First-principles data

AlB2-type YB<sub>2</sub>, neutral boron-site vacancy, 24 atoms/cell by GGA-PBE -> mean outward shift of the defect site's first shell of neighbours 0.312 Å, largest shift of a host atom 0.312 Å
SnSi (space group F-43m) by r²SCAN (remark: doubtful: it includes the strain energy of another functional's geometry) -> energy of mixing from Si and Sn in the Fd-3m structure 162.0 meV/atom
GaAlN2 (space group P3m1), (11-20) surface, 4.8 Å film by GGA-PBE -> electron affinity 3.9 eV
Al (space group Fm-3m), (111) surface, 9.2 Å film by PET-OMAD-S (machine-learned potential) -> surface energy 1.0 J/m2 [experimental value: Al (Fm-3m): mean surface energy = 1.14 J/m² (in ultra high vacuum or helium)]
tetragonal Cd1 Pb1 Pt1(100) (space group P4/nmm, tetragonal), d<sub>slab</sub> = 11.8 Å by GGA-PBE (remark: doubtful: the k-mesh, or the interpolation on it, may be too coarse) -> density of states at the Fermi level 0.537 states/eV per atom
rhombohedral Al5 In1 N6 (space group R3, rhombohedral), neutral aluminum-site vacancy (site 2 of 3), 24 atoms/cell by r²SCAN (remark: doubtful) -> largest spin moment on one atom 0.577 μB
monoclinic Mn5 O8 (space group C2/m, monoclinic), neutral manganese-site vacancy (site 1 of 3), 26 atoms/cell by HSE (remark: doubtful: this method may have relaxed the cell to another structure than the given one) -> calculated widest gap near the Fermi level 1.570 eV, calculated gap between filled and empty levels 1.570 eV, net spin moment of the cell 5 μB, largest spin moment on one atom 3.929 μB
orthorhombic ordered ZrTa<sub>0.5</sub>Nb<sub>0.5</sub>N<sub>2</sub> (space group Pmm2, orthorhombic), bismuth substituting for niobium, substitution level 1/4 by DFT-LDA (remark: doubtful: it includes the strain energy of another functional's geometry) -> substitution energy 6.9 eV
rhombohedral B6 Ba1 (space group R-3m, rhombohedral), neutral carbon interstitial, 28-atom supercell at +3% equibiaxial strain parallel to (111), Ba-rich growth conditions by GGA-PBEsol -> formation energy 3.3 eV
LuYO3 (space group P2/m) by GGA-PBEsol -> hole mass (harmonic mean over directions) 0.867 m_e
MgCd3, (111) film, about 10 Å thick by GGA-PBE -> lattice constant a 6.301 Å, mean distance to the nearest neighbour 3.143 Å, height between the outermost atoms 8.053 Å
B1 PbSe, indium substituting for lead, substitution level 1/16 by GGA-PBEsol -> lattice constant a 6.092 Å, mean distance from the doped site to its 6 nearest neighbours 2.983 Å, change in volume per atom -0.799 %
corundum-type Ti2O3 (space group R-3c), (0001) surface, 9.3 Å film by RPBE -> surface energy 1.4 J/m2
MgCdZn2O4 (space group P3m1), (11-20) surface, 6.6 Å film by GGA-PBEsol -> mean distance to the nearest neighbour 1.936 Å, distance between the film's outermost nuclei 5.591 Å, shortest distance between two atoms 1.850 Å
tetragonal C5 Pb1 Si4 (space group I-4, tetragonal), neutral silicon self-interstitial, 30 atoms/cell by GFN1-xTB (tight binding) -> calculated gap between filled and empty levels 0.424 eV
rhombohedral Ga1 Hg2 Pb2 Pt1(11-20) (space group R-3m, rhombohedral), d<sub>slab</sub> = 4.7 Å by r²SCAN -> density of states within about 0.2 eV of the Fermi level 0.516 states/eV per atom
hexagonal Bi1 Mn1 (space group P6<sub>3</sub>/mmc, hexagonal) by DFT-LDA -> density of states within about 0.2 eV of the Fermi level 0.635 states/eV per atom, mean Fermi velocity 4.649 10⁵ m/s, spin polarisation near the Fermi level -10.13 %, largest spin moment on one atom 3.216 μB [experimental value: ordered moment = 3.5 μB (single crystal, for Mn, 300 K, single-crystal neutron diffraction)]
tetragonal Nb5 Te4(001) (space group I4/m, tetragonal), d<sub>slab</sub> = 7.3 Å by r²SCAN (remark: doubtful: it includes the strain energy of another functional's geometry) -> surface energy 1.0 J/m2
hexagonal Al5 Mo1 (space group P6<sub>3</sub>22, hexagonal), neutral hydrogen interstitial, 36 atoms/cell by r²SCAN -> density of states within about 0.4 eV of the Fermi level 0.192 states/eV per atom
trigonal ordered In<sub>0.75</sub>Ga<sub>0.25</sub>Se<sub>0.5</sub>S<sub>0.5</sub> (space group P3m1, trigonal), aluminum substituting for gallium, biaxial ε<sub>∥</sub> = -3% on (0001), doping level 1/4 by PBE+D3(BJ) (remark: doubtful) -> calculated widest gap near the Fermi level 1.225 eV
trigonal Br9 Cs3 Pb2 Sn1 (space group P-3m1, trigonal) by GGA-PBE (remark: doubtful: the cell and its end members may not have kept one structure) -> energy of mixing from CsPbBr3 and CsSnBr3 in the Pm-3m structure 0.683 meV/atom
Mn<sub>2</sub>AlB<sub>2</sub> MAB phase by GGA-PBE -> lattice constant a 2.892 Å, lattice constant b 11.08 Å, lattice constant c 2.830 Å, density 5.806 g/cm³, mean distance to the nearest neighbour 2.007 Å, shortest distance between two atoms 1.744 Å [experimental value: a = 2.92, b = 11.061, c = 2.896 Å (powder XRD, on the paper's own axes)]
orthorhombic ordered Hf<sub>0.5</sub>Zr<sub>0.5</sub>N (space group Pmma, orthorhombic), lead substituting for hafnium, 12.5% Pb-doped by r²SCAN -> lattice constant a 5.494 Å, lattice constant b 3.195 Å, lattice constant c 5.527 Å, mean distance from the doped site to its 6 nearest neighbours 2.515 Å, change in volume per atom 2.890 %
monoclinic Al1 As2 Ga2 In3 P4 (space group Cm, monoclinic) by r²SCAN -> density 4.574 g/cm³, mean distance to the nearest neighbour 2.451 Å, lattice constant a 17.76 Å, lattice constant b 4.059 Å, lattice constant c 8.115 Å, β of the conventional cell 103.1 °